Computed values

L12 Pt3Sn (3 1 1) surface (space group Pm-3m), 6.0 Å film / r²SCAN / work function: 4.96 eV
HgPo (space group P3_121) / r²SCAN (remark: without LO-TO splitting) / highest zone-center phonon: 147 cm⁻¹
LaRh2NiGa4 (space group R-3m), neutral vacant gallium site (13-fold site), 32-atom cell / r²SCAN / density of states within about 0.4 eV of the Fermi level: 0.429 states/eV per atom
Cs2SrSn2S4 (space group C2/m) / r²SCAN / electron effective mass: 0.45 electron masses
β-MgMoO4 (space group C2/m), Zr substituting for Mo (site 1 of 2), 1 in 4 / HSE06 / lattice constant a: 10.48 Å / lattice constant b: 9.369 Å / lattice constant c: 7.190 Å / mean distance from the doped site to its 4 nearest neighbours: 1.997 Å / change in volume per atom: 3.025 %
InI2 (0 0 1) surface (space group Pnna), 16.6 Å film / HSE06 / theoretical smallest direct gap: 2.910 eV
Hf2GaBi3 (space group P-4m2), neutral oxygen interstitial defect, 24-atom cell / r2SCAN+D3(BJ)-ATM / density of states within about 0.4 eV of the Fermi level: 0.409 states/eV per atom
Ba2Au5Ag5 (space group Pmmm), cesium dopant on a barium site (next to 12 Ag and 6 Au), 12.5% Cs / r²SCAN / density of states within about 0.4 eV of the Fermi level: 0.361 states/eV per atom
Ba2IrO3 (0 1 0) surface (space group Immm), 6.0 Å film / HSE06 (remark: doubtful: it includes the strain energy of another functional's geometry) / surface energy: 1.20 J/m²
Ta2Ir2AlSb (space group Fdd2), neutral antimony interstitial, 24-atom cell / r²SCAN / theoretical gap between filled and empty levels: 0.000 eV
V2Au3 (1 1 0) surface (space group P4/nmm), 9.3 Å film / PBEsol (remark: not the ground state; doubtful: the cells may be in different spin or electronic states, so their differences needn't come from the stated change) / density of states within about 0.2 eV of the Fermi level: 1.065 states/eV per atom / spin polarisation near the Fermi level: 18.45 %
Mn3Co4Pt (space group P-4m2), iridium dopant on a cobalt site (site 2 of 3), 1 in 16 / r²SCAN (remark: doubtful: the cells may be in different spin or electronic states, so their differences needn't come from the stated change) / substitution energy: -0.41 eV
InAuAs2 (space group C2/m), neutral indium-on-arsenic antisite, 36-atom cell / HSE06 / density of states within about 0.4 eV of the Fermi level: 0.221 states/eV per atom
Mg2CdZnSe4 (space group I-42m), arsenic dopant on a selenium site, 1 in 16 / DD-r2SCANH (remark: doubtful) / theoretical widest gap near the Fermi level: 1.797 eV / net spin moment of the cell: 1 μB / largest spin moment on one atom: 0.367 μB
chalcopyrite AgInTe2, lead dopant on an indium site, 1 in 8 / LDA (remark: doubtful) / net spin moment of the cell: 0.389 μB / largest spin moment on one atom: 0.061 μB
SrLa2Ag2Al7 (space group C2/m), indium dopant on a silver site, 1 in 6 / r²SCAN / density of states within about 0.4 eV of the Fermi level: 0.362 states/eV per atom
Th3P4-type Hf3N4, tellurium dopant on a hafnium site, 1 in 24 / HSE06 / theoretical widest gap near the Fermi level: 1.891 eV / theoretical gap between filled and empty levels: 1.891 eV; vs experimental value: undoped Hf3N4 (I-43d): band gap = 1.8 eV (at an unstated temperature, by x-ray absorption and emission)
CaRu2As2 (space group I4/mmm), antimony dopant on an arsenic site, 1 in 10 / PBEsol / substitution energy: 0.84 eV
Gd2CoAl4Ge2 (space group I4/mmm), (100) surface, 4.1 Å film / HSE06 (remark: doubtful: it includes the strain energy of another functional's geometry) / surface energy: 1.36 J/m²
Ir3Pt (11-20) surface (space group R-3m), 6.8 Å film / HSE03 / theoretical band gap: 0.00 eV
Ta3In2Se6 (10-11) surface (space group R32), 10.1 Å film / vdW-DF3-opt1 / work function: 4.28 eV
Hf12TeS3 (space group P1) / optPBE-vdW / formation energy: -0.59 eV per atom
PbSnS2 (space group P-1), neutral vacant tin site, 32-atom cell, from the pure elements / vdW-DF2 (remark: doubtful: it includes the strain energy of another functional's geometry) / formation energy: 1.35 eV
Sc2GaAl3N6 (space group P4mm), titanium dopant on a scandium site (site 1 of 2), 1 in 8 / optB86b-vdW (remark: doubtful: it includes the strain energy of another functional's geometry) / substitution energy: 0.45 eV
GdFe2B2 (1 0 0) surface (space group I4/mmm), 5.4 Å film / r²SCAN / surface energy: 2.40 J/m²
CrMoAs2 (space group Pmc21) / SevenNet-0 (machine-learned potential) / volume: 15.9 Å³ per atom
Sr3CaAl4O10 (space group P1) / N12 (remark: doubtful: it includes the strain energy of another functional's geometry) / formation energy: -2.92 eV per atom
Rb4Au2O (0 1 0) surface (space group C2/m), 10.8 Å film / HSE06 / mean distance to the nearest neighbour: 2.744 Å / distance between the film's outermost nuclei: 9.883 Å / shortest distance between two atoms: 2.474 Å
Ta3MoAs3P (space group Cm), neutral vacant tantalum site (site 1 of 3), 24-atom cell / HSE06 / density of states within about 0.4 eV of the Fermi level: 0.250 states/eV per atom
Cu2Bi5O12 (space group C2/m), neutral vacant oxygen site (next to 2 Bi and 2 Cu), 38-atom cell / LDA / density of states within about 0.4 eV of the Fermi level: 0.474 states/eV per atom / net spin moment of the cell: 0.000 μB / largest spin moment on one atom: 0.000 μB
Pd6NiCu (space group P4/mmm), iridium dopant on a nickel site, 1 in 4 / SOGGA11 (remark: doubtful: it includes the strain energy of another functional's geometry) / substitution energy: 0.53 eV
auricupride (AuCu3) / HSEsol / density of states within about 0.4 eV of the Fermi level: 0.230 states/eV per atom